Computed values

Formula & Symmetry & Case & experimental value & Theory & Remark & Result \\
\hline
Hf2ZrS2Se4 & - & sheet & - & PBE & - & EA 5.08 eV \\
Co1 Ni2 Si6 & Immm, #71 & -0.75% biaxial strain in the (001) plane & - & GFN1-xTB (tight binding) & - & mean atomic volume 14.3 Å^3/atom \\
Mo1 Se4 W1 & - & freestanding sheet, +2% biaxial strain in its plane & - & WC & - & calculated band gap 1.37 eV \\
CdZn6Se3Te4 & R3m & - & - & Stillinger-Weber (force field) & - & Hill-averaged shear modulus GH 25.50 GPa; E_Hill 67.46 GPa; C11 108.6 GPa; C12 51.01 GPa; C13 40.71 GPa; C33 93.06 GPa \\
TaNb3O8 & Cmmm & -1% biaxial strain in the (001) plane & - & PBEsol & - & unit-cell parameter a 6.882 Å; b-axis lattice constant 6.892 Å; c 5.860 Å; mass density 7.022 g/cm3; mean nearest-neighbor separation 1.999 Å; shortest center-to-vertex distance in the O coordination polyhedron 1.967 Å \\
Co1 Fe2 Ni1 & P4/mmm, #123 & +1% biaxial strain in the (001) plane, other dimensions held & - & PW91 & - & DOS near EF (about ±0.2 eV) 1.051 states/eV per atom; mean magnitude of the group velocity on the Fermi surface 2.946 10⁵ m/s; spin polarization near the Fermi level -71.27 %; largest atomic spin magnetic moment 2.690 Bohr magnetons \\
alpha-lithium nitride & - & -1% biaxial strain in the (0001) plane & unstrained Li3N (P6/mmm): refractive index 2.12 (at 589 nm, only one index listed) & PBEsol & - & lowest Γ-point phonon frequency excluding acoustic modes (imaginary reported as negative) -103.3 1/cm; average high-frequency dielectric constant 5.936; polarization-averaged long-wavelength refractive index 2.436 \\
Lu2MnO4 & P4/ncc & - & - & r²SCAN & - & total magnetic moment per atom 0.00 Bohr magnetons per atom \\
SnSi3 & R3m & +3% uniaxial strain along [0001] & - & GFN1-xTB (tight binding) & - & lowest Γ-point phonon frequency excluding acoustic modes (imaginary reported as negative) 64.27 1/cm \\
N5 Nb2 Ti3 & Immm, #71 & - & - & PBE & - & DOS near EF (about ±0.2 eV) 0.449 states/eV per atom \\
Cs1 F6 K1 Ru1 & F-43m, #216 & - & - & PW91 & doubtful: it includes the strain energy of another functional's geometry & E_f -2.31 eV atom⁻¹ \\
Na2Li3F5 & I4/mmm & - & - & PBE & - & mean atomic volume 10.6 Å^3/atom \\
Co2 Fe3 Ni1 & Cmmm, #65 & - & - & PBE & - & total magnetic moment per atom 2.09 Bohr magnetons per atom \\
PbSnPF & Amm2 & at 4 GPa & - & PBEsol & - & first-shell P bond distance (max.) 2.753 Å; volume change -7.857 % \\
Hf1 Mo4 Nb1 Ta2 & P4/mmm, #123 & - & - & PBEsol & - & mean atomic volume 16.6 Å^3/atom \\
Ag3 Co1 & R-3m, #166 & - & - & EAM (force field) & - & bulk modulus B0 120 GPa \\
sodium peroxide & Immm, #71 & - & - & optB86b-vdW & - & calculated band gap 1.87 eV \\
In & Fm-3m & - & In (I4/mmm): volume 26.14 Å³/atom (diffraction) & rev-vdW-DF2 & - & mean atomic volume 27.4 Å^3/atom \\
Co1 Cu1 & P-6m2, #187 & +0.8% biaxial strain in the (10-10) plane & - & vdW-DF & - & DOS near EF (about ±0.2 eV) 0.986 states/eV per atom; mean magnitude of the group velocity on the Fermi surface 3.278 10⁵ m/s; spin polarization near the Fermi level -66.55 %; largest atomic spin magnetic moment 1.595 Bohr magnetons \\
Ni3 Ru2 Si10 & I4/mmm, #139 & - & - & LDA & - & mass density 5.397 g/cm3; mean nearest-neighbor separation 2.345 Å; unit-cell parameter a 3.813 Å; c 27.90 Å; ⟨d⟩ from the Ni site to its 8 NNs 2.323 Å \\
Bi2 I1 O4 Pr1 & P4/mmm, #123 & +0.5% uniaxial strain along [100] & unstrained Bi2 I1 O4 Pr1 (P4/mmm): volume 18.94 Å³/atom (diffraction) & SevenNet-l3i5 (machine-learned potential) & - & mean atomic volume 19.9 Å^3/atom \\
sulfur & P3121, #152 & - & S (orthorhombic S8, Fddd): highest zone-centre phonon 470 cm⁻¹ (powder, Raman) & LDA & doubtful: it relaxed to a cell whose proportions differ from the given one's by over 8%; without LO-TO splitting & top zone-centre optical mode 438 1/cm \\
Cu2 In1 La1 O4 & C2/m, #12 & +2% biaxial strain in the (001) plane, other dimensions held & - & SevenNet-0 (machine-learned potential) & without LO-TO splitting & top zone-centre optical mode 608 1/cm \\
Ti1 V1 Zn6 & P4/mmm, #123 & - & - & PBE & - & mean atomic volume 14.5 Å^3/atom \\
F4 Fe1 Ni1 & Cmmm, #65 & - & - & PBE & - & E_f -1.81 eV atom⁻¹ \\
S2 Se2 Ta1 W1 & P-6m2, #187 & - & - & r²SCAN & doubtful: it includes the strain energy of another functional's geometry & E_f -0.86 eV atom⁻¹ \\
Br4 Cs6 O1 & R-3c, #167 & +0.8% biaxial strain in the (0001) plane & - & PBE & - & mean atomic volume 45.9 Å^3/atom \\
FeGa3 & P42/mnm & +2.4% biaxial strain in the (001) plane & - & WC & - & calculated direct band gap 0.709 eV \\
Se5S & C2 & - & - & MACE-MPA-0+D3(BJ) (machine-learned potential) & doubtful: it relaxed to a cell whose proportions differ from the given one's by over 8%; without LO-TO splitting & top zone-centre optical mode 285 1/cm \\
Hf3 N8 Nb5 & Pmm2, #25 & - & - & PET-OMat-S (machine-learned potential) & without LO-TO splitting & top zone-centre optical mode 640 1/cm \\
Au2In3 & C2/m & - & - & PBEsol & - & lowest Γ-point phonon frequency excluding acoustic modes (imaginary reported as negative) 43.55 1/cm \\
Ga1 N2 O1 Ta1 & C2/m, #12 & on the lattice of AlTaN2O & - & PBEsol & - & average electron effective mass 0.50 m_0 \\